LCBOP (force field) gives C (carbon) in No. 227 (+3.6% (001) biaxial strain, out-of-plane dimension fixed) (remark: without LO-TO splitting) a highest Γ-point phonon frequency of 1130 cm^-1. Experiment gives unstrained C (diamond, Fd-3m) a highest zone-centre phonon of 1332 cm⁻¹ (single crystal, T2g, Raman).
PBE+D3(BJ) predicts that WMo$_3$Se$_8$ in No. 187 (-0.5% [1$\bar{1}$00] uniaxial strain) (remark: without LO-TO splitting) has a highest Γ-point phonon frequency of 350 cm^-1.
PW91 gives rock salt carborundum in No. 225 (remark: without LO-TO splitting) a highest Γ-point phonon frequency of 401 cm^-1. Experimentally, SiC (3-layer polytype, F-43m) has a highest zone-centre phonon of 795 cm⁻¹ (Raman).
SevenNet-0 (machine-learned potential) predicts that PdNi$_6$AuIn$_4$ in No. 25 (remark: without LO-TO splitting) has a highest Γ-point phonon frequency of 244 cm^-1.
DFT-LDA predicts that antifluorite dilithium sulfide in No. 225 (under biaxial strain of +3.6% in the (110) plane) (remark: without LO-TO splitting) has a highest Γ-point phonon frequency of 388 cm^-1. In experiments on unstrained Li2S (Fm-3m), the highest zone-centre phonon is 373 cm⁻¹ (powder, Raman spectroscopy).
GGA-PBE gives AgCrSe$_2$ (silver chromium diselenide) in No. 160 (under biaxial strain of +0.5% in the (0001) plane) (remark: without LO-TO splitting) a highest Γ-point phonon frequency of 262 cm^-1. In the lab, unstrained AgCrSe2 (R3m) shows a highest zone-centre phonon of 263.7 cm⁻¹ (single crystal, in the basal plane, 14 K, infrared reflectivity).
GGA-PBE gives ZrSiO4 in F-43m (remark: without LO-TO splitting) a highest Γ-point phonon frequency of 1025 cm^-1. In the lab, ZrSiO4 (zircon, tetragonal, I41/amd) shows a highest zone-centre phonon of 1008 cm⁻¹ (Raman spectroscopy).
DFT-LDA predicts that rock salt barium monoselenide (remark: without LO-TO splitting) has a highest Γ-point phonon frequency of 113 cm^-1. Experiment gives it a highest zone-centre phonon of 100 cm⁻¹ (infrared reflection TO mode).
GGA-PBEsol gives InGaN$_2$ in No. 115 (under biaxial strain of -1% in the (001) plane) (remark: without LO-TO splitting) a highest Γ-point phonon frequency of 624 cm^-1.
GGA-PBEsol gives ScNbO$_4$ (scandium orthoniobate) in No. 115 (remark: without LO-TO splitting) a highest Γ-point phonon frequency of 659 cm^-1.
PET-OMat-S (machine-learned potential) predicts that W$_2$CoSi in No. 216 (remark: without LO-TO splitting) has a highest Γ-point phonon frequency of 256 cm^-1.
PET-OMat-S (machine-learned potential) predicts that InP (indium monophosphide) (-1.5% [110] uniaxial strain) (remark: without LO-TO splitting) has a highest Γ-point phonon frequency of 288 cm^-1. When unstrained InP (zincblende, F-43m) is measured, the highest zone-centre phonon is 308.2 cm⁻¹ (4.2 K, quoted from earlier work).
PBE+D3(BJ) gives 1T-HfS2 in P-3m1 (+1.12% shear strain between [1-100] and [11-20]) (remark: without LO-TO splitting) a highest Γ-point phonon frequency of 333 cm^-1. Experiment gives unstrained HfS2 (1T, P-3m1) a highest zone-centre phonon of 337.4 cm⁻¹ (single crystal, 300 K, Raman scattering).
GGA-PBEsol predicts that W2MoN3 in P-6m2 (+2% biaxial strain in the (0001) plane) (remark: without LO-TO splitting) has a highest Γ-point phonon frequency of 481 cm^-1.
GGA-PBEsol gives ScGa$_2$AlO$_6$ in No. 146 (remark: without LO-TO splitting) a highest Γ-point phonon frequency of 673 cm^-1.
GGA-PBEsol predicts that SiGe in No. 187 (under biaxial strain of -0.5% in the (10$\bar{1}$0) plane) (remark: without LO-TO splitting) has a highest Γ-point phonon frequency of 469 cm^-1. In the lab, Si0.5Ge0.5 (diamond-type random alloy, Fd-3m) shows a highest zone-centre phonon of 490 cm⁻¹ (film, 300 K, Raman scattering).
r²SCAN gives zinc-blende HgSe in F-43m (at 2 GPa) (remark: without LO-TO splitting) a highest Γ-point phonon frequency of 127 cm^-1. Experiment gives HgSe (F-43m) at ambient pressure a highest zone-centre phonon of 132 cm⁻¹ (far-infrared reflectivity).
optB86b-vdW predicts that fluorite-type cobalt disilicide (remark: without LO-TO splitting) has a highest Γ-point phonon frequency of 335 cm^-1.
DFT-LDA gives InScO3 in P63/mmc (remark: without LO-TO splitting) a highest Γ-point phonon frequency of 661 cm^-1.
PET-OMat-S (machine-learned potential) predicts that TiNbCo$_4$ in No. 51 (remark: without LO-TO splitting) has a highest Γ-point phonon frequency of 358 cm^-1.
PET-MAD-S 1.6 (machine-learned potential) gives HfZrSiPd in No. 6 (remark: without LO-TO splitting) a highest Γ-point phonon frequency of 368 cm^-1.
MACE-MPA-0 (machine-learned potential) gives a 2D sheet of MgO (magnesium monoxide) (remark: without LO-TO splitting) a highest Γ-point phonon frequency of 489 cm^-1.
PBE+D3(BJ) gives Sb2Se2Te in R3m (remark: without LO-TO splitting) a highest Γ-point phonon frequency of 191 cm^-1.
SevenNet-l3i5 (machine-learned potential) gives Sn$_2$ZrTiO$_6$ in No. 123 (lattice fixed to that of Pb$_2$ZrTiO$_6$) (remark: without LO-TO splitting) a highest Γ-point phonon frequency of 740 cm^-1.
PET-OMat-S (machine-learned potential) gives PdCo$_3$Si$_4$ in No. 6 (remark: without LO-TO splitting) a highest Γ-point phonon frequency of 437 cm^-1.
PBE+D3(BJ) gives InGaPBi in No. 160 (remark: without LO-TO splitting) a highest Γ-point phonon frequency of 322 cm^-1.
GGA-PBEsol gives LiCuAl$_2$ in No. 225 (remark: without LO-TO splitting) a highest Γ-point phonon frequency of 430 cm^-1.
GGA-PBEsol predicts that a sheet of ScSbSeTe2 (-1.2% biaxial strain in its plane) (remark: without LO-TO splitting) has a highest Γ-point phonon frequency of 253 cm^-1.
PET-OMat-S+D3(BJ) (machine-learned potential) predicts that ZnGeN$_2$ (zinc germanium dinitride) in No. 156 (remark: without LO-TO splitting) has a highest Γ-point phonon frequency of 755 cm^-1. When ZnGeN2 (Pna21) is measured, the highest zone-centre phonon is 785.9 cm⁻¹ (single crystal, polarized micro-Raman).
MACE-MPA-0 (machine-learned potential) gives Ta2S5 in Cmmm (remark: without LO-TO splitting) a highest Γ-point phonon frequency of 362 cm^-1.
PET-MAD-S 1.6 (machine-learned potential) gives B$_4$P$_2$AsSb in No. 8 (remark: without LO-TO splitting) a highest Γ-point phonon frequency of 766 cm^-1.
PBE+D3(BJ) gives trigonal tellurium in No. 152 (+3.6% (0001) biaxial strain, out-of-plane dimension fixed) (remark: without LO-TO splitting) a highest Γ-point phonon frequency of 128 cm^-1. Measurements on unstrained Te (P3221) find a highest zone-centre phonon of 142 cm⁻¹ (Raman).